When LiSrP in P-6m2, hexagonal is calculated with DFT-PBEsol (remark: doubtful), the average high-frequency dielectric constant is 8.529 and the polarization-averaged long-wavelength refractive index is 2.921.
When CuC2N3 in Cmcm, orthorhombic ((010)-plane biaxial strain: +2%) is calculated with SevenNet-l3i5+D3(BJ) (machine-learned potential) (remark: doubtful: it relaxed to a cell whose proportions differ from the given one's by over 8%; without LO-TO splitting), the top zone-centre optical mode is 2416 cm^-1. In experiments on unstrained CuC2N3 (Cmcm), the highest zone-centre phonon is 2294 cm⁻¹ (powder, Raman and infrared spectroscopy).
When FeRh3Al2 in P4/mmm, tetragonal (uniaxial strain ε = -3% along [100]) is calculated with SevenNet-l3i5 (machine-learned potential) (remark: without LO-TO splitting), the top zone-centre optical mode is 376 cm^-1.
We ran DFT-PBEsol on Mo2N in R-3m, rhombohedral (remark: without LO-TO splitting) and found that its top zone-centre optical mode is 635 cm^-1.